Computed values

iron vanadate (FeVO4) (C2/m, monoclinic) by r2SCAN+U => atomic volume 11.7 Å³/atom [experiment: FeVO4 (Cmcm): volume = 11.86 Å³/atom (diffraction)]
TlGeClF2 (P21/m) by r2SCAN+rVV10 => atomic volume 21.7 Å³/atom
PdRhO4 (Fdd2, orthorhombic) by DFT (r2SCAN) => atomic volume 10.4 Å³/atom
SrBiMn2O6 (I4mm, tetragonal) by r2SCAN+U => atomic volume 11.7 Å³/atom
BaCuGe2 (Cmcm, orthorhombic) by DFT (r2SCAN) => atomic volume 22.7 Å³/atom
Ca2LaNi6Pt3 (R-3m, rhombohedral) by DFT (r2SCAN) => atomic volume 16.1 Å³/atom
TaNi2B4 (Immm, orthorhombic) by DFT (r2SCAN) => atomic volume 8.6 Å³/atom
NaGdTiO4 (Pbcm) by DFT (r2SCAN) => atomic volume 12.6 Å³/atom
KLiBeS2 (I-4m2, tetragonal) by DFT (r2SCAN) => atomic volume 18.2 Å³/atom
terbium(III) telluride (Tb2Te3) (Fddd, orthorhombic) by r2SCAN+rVV10 => atomic volume 34.7 Å³/atom
VPt5Ge (P4/mmm, tetragonal) by DFT (r2SCAN) => atomic volume 15.6 Å³/atom
NaYSnCl6 (P-31c, trigonal) by r2SCAN+rVV10 => atomic volume 27.5 Å³/atom